Q: What does PBE+U give for Sr5Cr2SbO10 (space group I4/mmm)?
A: The largest spin moment on one atom is 2.570 μB.

Task: estimate the DFT (LDA) result for trigonal magnesium silicon nitride (space group No. 156).
Answer: computed smallest direct gap 1.755 eV
In experiments on MgSiN2 (Pna21), the smallest direct gap is 6.35 eV (film, optical transmittance).

Q: What does DFT (PBEsol) give for hexagonal close-packed lanthanum (uniaxial strain ∥ [112̄0]: -1.2%) (remark: doubtful: the k-mesh, or the interpolation on it, may be too coarse)?
A: The mean distance to the nearest neighbour is 3.614 Å, the shortest distance from La to its first shell of neighbours is 3.614 Å and the longest distance from La to its first shell of neighbours is 3.660 Å.

Task: estimate the SCAN result for orthorhombic Ge3 Mo10 Si3 (space group No. 42) (uniaxial strain ∥ [100]: -2.4%).
Answer: density of states within about 0.4 eV of the Fermi level 0.558 states/eV per atom

Q: What does DFT (r2SCAN) give for monoclinic C1 Hf6 N5 (space group No. 12) (uniaxial strain ∥ [100]: +1.6%)?
A: The longest distance from Hf to its first shell of neighbours is 2.348 Å and the mean transverse strain is -0.291 %.

Q: What does PBE+D3(BJ) give for trigonal S3 Se1 Sn2 (space group No. 156)?
A: The lattice constant a is 3.709 Å, the lattice constant c is 11.78 Å, the density is 4.884 g/cm³ and the mean distance to the nearest neighbour is 2.612 Å.

Task: estimate the DFT (r2SCAN) result for trigonal Au1 S5 Sb1 Sn2 (space group No. 156) (remark: doubtful: it includes the strain energy of another functional's geometry).
Answer: formation energy -0.20 eV per atom

Q: What does DFT (LDA) give for tetragonal C2 Hf1 Zr1 (space group No. 123)?
A: The formation energy is -1.02 eV per atom.

Task: estimate the DFT (PBE) result for monoclinic Li1 Na1 Ni2 O4 (space group No. 10).
Answer: computed band gap 0.00 eV

Task: estimate the DFT (PBE) result for a sheet of As1 N2 Sb1 (strained +2.25% along both in-plane axes).
Answer: energy relative to the unstrained cell 7.554 meV/atom and mean in-plane stress, positive in tension 1.645 N/m

Task: estimate the DFT (PBEsol) result for TaW6Mo (space group P2/m) (-2% biaxial strain in the (001) plane).
Answer: volume 15.5 Å³ per atom

Task: estimate the DFT (r2SCAN) result for W (space group Im-3m).
Answer: volume 16.0 Å³ per atom
In the lab, W (Im-3m) shows a volume of 15.85 Å³/atom (diffraction).